[rigid-ion Morse (force field)] trigonal ordered Mg0.5Zn0.5O in P3m1, trigonal, -0.75% strain applied along the [0001] axis: volume per atom = 11.8 Å³/atom
[PBE] orthorhombic strontium yttrium tantalate in Amm2, orthorhombic, lattice fixed to that of Sr2ScTaO6 (remark: doubtful): conduction-band effective mass = 0.53 m_0
[PW91] rhombohedral Li2NbOsO6 in R3, rhombohedral: net magnetic moment μ = 0.22 μ_B/atom
[rev-vdW-DF2] trigonal SbB2N3 in P3m1, trigonal: volume per atom = 11.1 Å³/atom
[PBE] monoclinic SnPbGeSi3N8 in Pm, monoclinic, ε_biax = +2% in the (001) plane, all other strains zero: conduction-band effective mass = 0.32 m_0
[r2SCAN] cubic cesium sodium yttrium chloride in Fm-3m, cubic, pressure: 1.5 GPa: conduction-band effective mass = 1.26 m_0
[PET-MAD-S 1.6 (machine-learned potential)] rhombohedral ordered In2S1.5Se1.5 in R32, rhombohedral: arithmetic mean of the Voigt and Reuss shear moduli = 21.64 GPa, polycrystalline Young's modulus (Hill) = 59.03 GPa, c11 = 112.6 GPa, c12 = 66.04 GPa, c13 = 48.30 GPa, c33 = 103.8 GPa
[r2SCAN+rVV10] B2 NiAl in Pm-3m, at 1.5 GPa: volume per atom = 11.6 Å³/atom [experiment: NiAl (Pm-3m) at ambient pressure: volume 11.96 Å³/atom (diffraction)]